r2SCAN predicts that a Mo_Sb center in CdSb2O6 (P-31m) (1 in 6) has a unit-cell parameter a of 5.274 Å, a c-axis lattice parameter of 4.805 Å, a mean dopant–neighbour distance over the 6 closest atoms of 1.975 Å and a relative change in mean atomic volume of -0.236 %.

r2SCAN gives ordered BeHg0.5Zn0.5Se2 (Cm) a unit-cell parameter a of 6.715 Å, a cell length b of 3.878 Å, a c-axis lattice parameter of 13.15 Å, a density of 5.817 g cm⁻³, an average distance from each atom to its closest neighbor of 2.333 Å and a mean separation ⟨d⟩ between selenium and its 4 closest neighbors of 2.417 Å.

HSE06 predicts that BaAlBO3F2 (P63/m) has a unit-cell parameter a of 4.889 Å and a c-axis lattice parameter of 9.481 Å. Experiment gives BaAlBO3F2 (P63/m) a = 4.882, c = 9.398 Å (diffraction).

r2SCAN predicts that a Ge_Nb center in L12 NbRu3 (25% Ge) has a unit-cell parameter a of 3.857 Å, a mean dopant–neighbour distance over the 12 closest atoms of 2.691 Å and a relative change in mean atomic volume of -1.148 %.

r2SCAN predicts that a Se_O center (next to 1 Ir) in Ba2IrO4 (I4/mmm) (1 in 20) has a unit-cell parameter a of 4.036 Å, a c-axis lattice parameter of 13.72 Å, an average distance from the dopant atom to the nearest neighboring atom of 2.425 Å and a relative change in mean atomic volume of 4.061 %.

r2SCAN gives ordered PbCdS1.5Te0.5 (P1) a unit-cell parameter a of 4.111 Å, a cell length b of 7.109 Å and a c-axis lattice parameter of 7.432 Å.

r2SCAN predicts that Zr substituting for Hf in HfTiCu3 (P4/nmm) (1 in 8) has a unit-cell parameter a of 3.195 Å, a c-axis lattice parameter of 14.29 Å, a mean dopant–neighbour distance over the 10 closest atoms of 2.761 Å and a relative change in mean atomic volume of 0.198 %.

r2SCAN gives NbTi2Si2C5 (P3m1) a unit-cell parameter a of 3.240 Å and a c-axis lattice parameter of 13.46 Å.

r2SCAN predicts that Ir3B2 (Fdd2) has a unit-cell parameter a of 10.11 Å, a cell length b of 12.09 Å, a c-axis lattice parameter of 3.887 Å, a density of 16.73 g cm⁻³, an average distance from each atom to its closest neighbor of 2.130 Å and a shortest nearest-neighbor distance of 2.125 Å.

r2SCAN gives ordered Mg0.25Zn0.75Se (P-43m) a unit-cell parameter a of 5.737 Å.

r2SCAN gives TaCuZn2 (P4/mmm) a unit-cell parameter a of 2.812 Å, a c-axis lattice parameter of 7.164 Å, a density of 11.00 g cm⁻³, an average distance from each atom to its closest neighbor of 2.608 Å and a shortest nearest-neighbor distance of 2.540 Å.

r2SCAN predicts that a Cl_O center (next to 2 Mg, 2 V and 2 Zn) in Mg6VZnO8 (P4/mmm) (6.25% Cl) has a unit-cell parameter a of 4.316 Å, a c-axis lattice parameter of 8.675 Å, a mean dopant–neighbour distance over the 6 closest atoms of 2.336 Å and a relative change in mean atomic volume of 6.528 %.

r2SCAN gives moganite (SiO2) (C2/c) a unit-cell parameter a of 13.79 Å, a cell length b of 4.867 Å and a c-axis lattice parameter of 8.715 Å.

r2SCAN gives a Nb_Cu center in stannite Cu2HgSiTe4 (I-42m) (1 in 8) a unit-cell parameter a of 6.226 Å, a c-axis lattice parameter of 11.86 Å, a mean dopant–neighbour distance over the 4 closest atoms of 2.697 Å and a relative change in mean atomic volume of 2.557 %.

r2SCAN gives K3NbO8 (I-42m) a unit-cell parameter a of 6.815 Å and a c-axis lattice parameter of 7.752 Å. Experiment gives K3NbO8 (I-42m) a = 6.79, c = 7.88 Å (K3CrO8 type).

PBEsol gives a Fe_Co center (next to 2 B) in Co21Ga2B6 (Fm-3m) (1 in 21) a unit-cell parameter a of 10.33 Å, a mean dopant–neighbour distance over the 2 closest atoms of 2.116 Å and a relative change in mean atomic volume of 0.270 %.

HSE06 gives an I_S center (site 1 of 3) in Cu2ZnSiS4 (Pmn21) (12.5% I) a unit-cell parameter a of 7.404 Å, a cell length b of 6.802 Å, a c-axis lattice parameter of 6.273 Å, a mean dopant–neighbour distance over the 4 closest atoms of 2.746 Å and a relative change in mean atomic volume of 7.679 %.

r2SCAN predicts that a Ge_In center (next to 2 P and 2 Te) in AgIn3P2Te2 (P-4m2) (1 in 12) has a unit-cell parameter a of 4.325 Å, a c-axis lattice parameter of 12.61 Å, a mean dopant–neighbour distance over the 4 closest atoms of 2.591 Å and a relative change in mean atomic volume of -0.546 %.

r2SCAN gives S substituting for Cl in CsO3Cl (R3m) (1 in 7) a unit-cell parameter a of 6.415 Å, a c-axis lattice parameter of 8.189 Å, a mean dopant–neighbour distance over the 3 closest atoms of 1.476 Å and a relative change in mean atomic volume of 0.171 %.

r2SCAN gives Zr2Co (I4/mcm) a unit-cell parameter a of 6.295 Å and a c-axis lattice parameter of 5.566 Å. In the lab, Zr2Co (I4/mcm) shows a = 6.36, c = 5.509 Å (polycrystal, powder XRD).

r2SCAN gives Y3Pt4Ge4 (C2/m) a unit-cell parameter a of 8.221 Å, a cell length b of 13.82 Å and a c-axis lattice parameter of 4.179 Å.

HSE06 gives Cs2Li3GaO4 (Ibam) a unit-cell parameter a of 5.022 Å, a cell length b of 9.985 Å and a c-axis lattice parameter of 11.90 Å.

r2SCAN gives PdNi2Sn4 (C2/m) a unit-cell parameter a of 12.49 Å, a cell length b of 4.125 Å, a c-axis lattice parameter of 5.264 Å, a density of 8.850 g cm⁻³, an average distance from each atom to its closest neighbor of 2.664 Å and a lattice parameter β (conventional cell) of 104.7 degrees.

HSE06 gives Ca2WO5 (C2) a unit-cell parameter a of 10.64 Å, a cell length b of 4.238 Å, a c-axis lattice parameter of 6.484 Å, a density of 4.728 g cm⁻³, an average distance from each atom to its closest neighbor of 1.952 Å and a lattice parameter β (conventional cell) of 124.3 degrees.

r2SCAN predicts that an As_In center in rock-salt InN (Fm-3m) (1 in 16) has a unit-cell parameter a of 4.670 Å, a mean dopant–neighbour distance over the 6 closest atoms of 2.361 Å and a relative change in mean atomic volume of 0.931 %.

r2SCAN gives In2SnTe (I-42d) a unit-cell parameter a of 6.606 Å and a c-axis lattice parameter of 13.40 Å.

HSE06 predicts that AgZn2GaS4 (I-42m) has a unit-cell parameter a of 5.583 Å, a c-axis lattice parameter of 10.69 Å, a density of 4.352 g cm⁻³, an average distance from each atom to its closest neighbor of 2.337 Å and a shortest nearest-neighbor distance of 2.286 Å.

r2SCAN predicts that Zn substituting for Ni (site 2 of 2) in TiNi4Al5 (P4/mmm) (1 in 16) has a unit-cell parameter a of 2.864 Å, a c-axis lattice parameter of 15.49 Å, a mean dopant–neighbour distance over the 8 closest atoms of 2.559 Å and a relative change in mean atomic volume of 0.974 %.

r2SCAN gives a Ga_Mo center in beta-MoB2 (R-3m) (1 in 8) a unit-cell parameter a of 3.007 Å, a c-axis lattice parameter of 21.05 Å, a mean dopant–neighbour distance over the 10 closest atoms of 2.413 Å and a relative change in mean atomic volume of 0.427 %.

r2SCAN+D3(BJ) predicts that NbSe2ICl (P-1) has a unit-cell parameter a of 6.618 Å, a cell length b of 6.779 Å and a c-axis lattice parameter of 7.322 Å.

HSE06 predicts that Al3AsSb2 (P63mc) has a unit-cell parameter a of 4.237 Å, a c-axis lattice parameter of 20.95 Å, a density of 4.073 g cm⁻³, an average distance from each atom to its closest neighbor of 2.566 Å and a shortest nearest-neighbor distance of 2.479 Å.

r2SCAN predicts that Ge substituting for P (site 3 of 3) in In4P2AsSb (Pmm2) (1 in 8) has a unit-cell parameter a of 4.338 Å, a cell length b of 17.46 Å, a c-axis lattice parameter of 6.082 Å, a mean dopant–neighbour distance over the 4 closest atoms of 2.623 Å and a relative change in mean atomic volume of 0.613 %.